{"formula": "Hg3 Li1", "sg": "P6_3/mmc", "case": "using the Hg3Ga cell parameters", "xc": "LDA", "DOS within ~0.2 eV of EF [states/eV per atom]": 0.266}
{"formula": "C1 Fe1 V1", "sg": "P3m1", "case": "+1.6% uniaxial deformation along [0001]", "xc": "MACE-MPA-0 (machine-learned potential)", "strain-induced change in total energy [meV per atom]": 1.442, "applied uniaxial stress (σ > 0 for tension) [GPa]": 3.054}
{"formula": "MnP-type NiSi", "case": "+2% (001) biaxial strain, out-of-plane dimension fixed", "xc": "GFN1-xTB (tight binding)", "remark": "doubtful: it relaxed to a cell whose proportions differ from the given one's by over 8%", "strain-induced change in total energy [meV per atom]": 7.072, "average in-plane stress (tensile positive) [GPa]": 3.803}
{"formula": "Cl2 Pb1", "sg": "P4_2/mnm", "xc": "HSE06@PBE", "calculated VBM–CBM gap [eV]": 3.87, "expt.": "Cl2 Pb1 (orthorhombic, Pnma): band gap = 4.86 eV (5 K, from n=1 and n=2 excitons, assumed hydrogenic, exciton series)"}
{"formula": "Fe1 P1 Se3", "sg": "R-3", "case": "at a pressure of 3 GPa", "xc": "r2SCAN+rVV10", "remark": "doubtful", "DOS within ~0.2 eV of EF [states/eV per atom]": 0.341}
{"formula": "Cr1 Cu1 S4 Ti1", "sg": "Imma", "case": "+1% equibiaxial strain in (100)", "xc": "MACE-MPA-0 (machine-learned potential)", "atomic volume [A^3/atom]": 18.0}
{"formula": "Zn2SSe", "sg": "P3m1", "case": "-2.25% uniaxial strain along [0001], other dimensions held", "xc": "HSE06@PBE", "calculated VBM–CBM gap [eV]": 2.79}
{"formula": "Na2 O3 Zn2", "sg": "P4_32_12", "case": "+2% equibiaxial strain in (100)", "xc": "LDA", "me* [m_0]": 0.24}
{"formula": "LaCo6Ni6B6", "sg": "R-3m", "xc": "GGA-PBE", "atomic volume [A^3/atom]": 10.1}
{"formula": "Al4 As5 Ga1", "sg": "Imm2", "case": "+1% uniaxial deformation along [001]", "xc": "PET-MAD-S 1.6+D3(BJ) (machine-learned potential)", "atomic volume [A^3/atom]": 22.6}
{"formula": "Heusler Co2MnGa", "sg": "Fm-3m", "xc": "WC", "net magnetization [μB/atom]": 1.02, "expt.": "saturation moment per atom = 1.035 μB (5 K, magnetometry)"}
{"formula": "MoCoSi", "sg": "F-43m", "case": "-2% biaxial strain in the (001) plane", "xc": "GGA-PBEsol", "atomic volume [A^3/atom]": 13.5}
{"formula": "černýite (Cu2CdSnS4)", "case": "-2.4% equibiaxial strain in (001)", "xc": "r²SCAN", "a [Å]": 5.451, "c-axis lattice parameter [Å]": 11.23, "ρ [g/cm3]": 4.843, "mean distance to the closest neighbouring atom [Å]": 2.342, "shortest Sn nearest-neighbour distance [Å]": 2.432, "d_max from Sn to its first coordination shell [Å]": 2.432, "expt.": "unstrained Cu2CdSnS4 (I-42m): a = 5.586 Å (298 K); unstrained Cu2CdSnS4 (tetragonal, I-42m): density = 4.75 g/cm³"}
{"formula": "In1 O3 Sc1", "sg": "R32", "case": "+2% equibiaxial strain in (0001)", "xc": "revPBE", "me* [m_0]": 0.35}
{"formula": "RbKCoO2", "sg": "P212121", "xc": "PBE+U", "largest local spin magnetic moment μ_spin [Bohr magnetons]": 2.500}
{"formula": "B2 MgLu", "sg": "Pm-3m", "xc": "MACE-MPA-0 (machine-learned potential)", "atomic volume [A^3/atom]": 26.0, "expt.": "volume = 25.89 Å³/atom (diffraction)"}